First-principles data

With a learned potential, Reuss's bound at 300 K, on a structure that the potential relaxed and DFT didn't, we obtain for D8m pentamolybdenum trisilicide a bulk modulus in the Reuss approximation at 300 K computed with a machine-learned force field of 241.1 GPa. In experiments on Mo5Si3 (I4/mcm), the bulk modulus is 242 GPa (single crystal, average of single-crystal elastic constants).
With DFT (r2SCAN), we obtain for the (213) surface plane of chalcopyrite CdSnSb₂ a surface energy σ of 0.51 J m-2.
With DFT (r2SCAN), we obtain for Hf3ZrZnGa11 [P4mm] a magnetic moment per atom of 0.00 μB per atom.
Calculations on the (100) surface plane of tetragonal Ti₅Pd₄P₄ [I4/m] with DFT (r2SCAN) yield a surface energy σ of 1.65 J m-2.
With DFT (r2SCAN), we obtain for BaSi7P10 [P1] a bulk modulus K of 59 GPa.
With DFT (r2SCAN), we obtain for the (316) surface of Au7ZnAl2 [I4/mmm] a work function φ of 4.69 eV.
Calculations on tetragonal ZrNbH₄ [P4/mmm] with DFT (r2SCAN) yield a bulk modulus K of 160 GPa.
With AFQMC on cohesion (with the RPA's size correction), we obtain for tetragonal MgGa₂SnN₄ [I4̄2m] an AFQMC cohesive energy of 4.335 eV atom⁻¹ and a correlation share of E_coh of 49 %.
With DFT (r2SCAN), we obtain for rhombohedral BaAl₂As₂O₇ [R32] a magnetic moment per atom of 0.00 μB per atom.
With diffusion Monte Carlo on cohesion (with LDA's fixed nodes), we obtain for BaSrCa2Si2O8 [P-3] a cohesive energy E_coh from diffusion quantum Monte Carlo of 6.04 eV atom⁻¹.
With diffusion Monte Carlo on cohesion (with LDA's fixed nodes, against r2SCAN), we obtain for hexagonal potassium antimonide a ΔE_coh (DMC − DFT) of 0.01 eV atom⁻¹.
Calculations on RbBa4Sb3O [I4/mcm] with DFT (r2SCAN) yield a mass density of 4.99 g/cm3, a formation energy with respect to competing phases of -29 meV per atom and a crystal binding energy relative to isolated atoms of 3.70 eV atom⁻¹.
Calculations on BaNi2F6 [P-31m] with r2SCAN+U yield a mass density of 4.48 g/cm3 and a formation energy with respect to competing phases of 28 meV per atom.
Calculations on rhombohedral MgGe(BO₃)₂ [R3̄] with DFT (r2SCAN) yield a cell volume per atom of 8.7 Å3/atom.
With hybrid DFT (HSE06), we obtain for orthorhombic fluorine [Cmce] a calculated band gap of 6.17 eV.
With DFT (r2SCAN), we obtain for NiAs-type titanium monoantimonide (remark: the magnetic order is undecided) a largest atomic magnetic moment of 0.31 μ_B, a magnetic polarization J of 0.00 T, a magnitude of the spin polarization at the Fermi level of 0.00 % and an E(lowest non-FM order) − E(FM) of -2 meV per magnetic atom.